Computed values

HfSiO4 (space group Cmmm) by PBE (remark: without LO-TO splitting) -> highest optical phonon frequency at Γ 832 1/cm [experiment: HfSiO4 (I41/amd): highest zone-centre phonon = 1018 cm⁻¹ (Raman spectroscopy)]
K6ZnS4 (space group P63mc), [11-20] axis strained uniaxially by -0.75% by PBEsol (remark: doubtful) -> reciprocal of the direction-averaged inverse hole effective mass 1.404 m0
La2VGe6 (space group C2/m) by PBE -> E_f -0.5 eV atom⁻¹
RuCoNiAl6 (space group P3m1) by SevenNet-l3i5 (machine-learned potential) -> lowest q = 0 optical phonon frequency ν_opt (minus sign if imaginary) 52.37 1/cm
half-Heusler YPdBi (space group F-43m) by PBE -> lowest q = 0 optical phonon frequency ν_opt (minus sign if imaginary) 122.8 1/cm
MnRuCo2Pt2Ni2 (space group P4/mmm), -2.4% biaxial strain in the (001) plane by PBE -> net magnetization 1.1 μB/atom
Au3Ga3Bi2 (space group Pmm2) by PW91 -> N(E) within ~0.2 eV of E_F 0.442 states/eV per atom
ordered InGa0.5Al0.5S3 (space group R3), R3-type order, 12% pairs of dissimilar atoms by PW91 (remark: doubtful: it includes the strain energy of another functional's geometry) -> E_rel (reference: R3 ordering, 75% unlike pairs) 0.510 meV atom⁻¹
tetragonal ZrAl3, at 5 GPa by LDA -> N(E) within ~0.2 eV of E_F 0.251 states/eV per atom
AuCuNiSn (space group F-43m) by LDA (remark: doubtful: it includes the strain energy of another functional's geometry) -> E_f 0.1 eV atom⁻¹
Li2AlBZrO6 (space group R3m) by PBE (remark: without LO-TO splitting) -> highest optical phonon frequency at Γ 1117 1/cm
MgGdP2 (space group I41/amd) by PBE+U -> maximum site-projected spin moment 6.910 μB
PbMnS3 (space group P63mc) by r2SCAN -> maximum site-projected spin moment 3.075 μB
Hg2SSe (space group R-3m) by r2SCAN+SOC (remark: doubtful: it includes the strain energy of another functional's geometry) -> E − E(Amm2) -79.44 meV atom⁻¹
Li6S2HI (space group C2), +1.5% biaxial strain in the (001) plane by PBEsol+D3 -> calculated electronic band gap 2.9 eV
ordered In0.5Ga0.5Se (space group P-3m1), (0001) plane strained biaxially by -1.2% by PET-OMAD-S+D3(BJ) (machine-learned potential) -> atomic volume 25 Å^3/atom
ZnCd2WN4 (space group Pc) by SevenNet-0 (machine-learned potential) -> atomic volume 15 Å^3/atom
CaC2-type BaO2 by vdW-DF-cx -> calculated electronic band gap 2.3 eV
ordered Cs0.5Rb0.5GaBr0.5Cl2.5 (space group Imm2) by MACE-MPA-0 (machine-learned potential) (remark: doubtful: it relaxed to a cell whose proportions differ from the given one's by over 8%) -> E_f -1.5 eV atom⁻¹
TiNbS4 (space group I41/a) by PBEsol (remark: doubtful) -> net magnetization 0.2 μB/atom
CdZnTe2 (space group P3m1), -3% biaxial strain in the (0001) plane by PBEsol (remark: without LO-TO splitting) -> highest optical phonon frequency at Γ 183 1/cm
La3ScAg4 (space group Im-3m) by PET-OMat-S (machine-learned potential) (remark: without LO-TO splitting) -> highest optical phonon frequency at Γ 119 1/cm
CuAl2O2S2 (space group Imma), [010] axis strained uniaxially by +1% by PBEsol -> lattice parameter a 5.946 Å, unit cell dimension b 7.241 Å, cell length c 8.436 Å, ρ 3.906 g/cm³, mean nearest-neighbour distance 2.024 Å, minimum first-shell distance around Al 1.889 Å
BaTiO3 (space group Amm2) by PBE -> atomic volume 13 Å^3/atom [experiment: volume = 12.87 Å³/atom (diffraction)]
W2TaReS8 (space group P-6m2) by HSE03 -> net magnetization 0.0 μB/atom
ideal β-cristobalite GeO2 by HSE06@PBE -> calculated E_g^dir 4.758 eV [experiment: GeO2 (rutile, P42/mnm): band gap = 4.6 eV]
W2S3Se, sheet, +2% biaxial strain in its plane by LDA -> calculated E_g^dir 1.544 eV
CoCu (space group P-6m2) by EAM (force field) -> atomic volume 11 Å^3/atom
tetragonal PbTiO3, (110) plane strained biaxially by -3.6% by vdW-DF-cx -> CBM effective mass 0.75 m0
rock-salt NbC (space group Fm-3m) by r2SCAN -> atomic volume 11 Å^3/atom [experiment: volume = 11.16 Å³/atom (diffraction)]
B3AlAs2Bi2 (space group Cm) by PBE -> E_f 0.4 eV atom⁻¹
Li4GeCS6 (space group Cm) by PBE -> d_avg (Li site to first-shell neighbours) 2.452 Å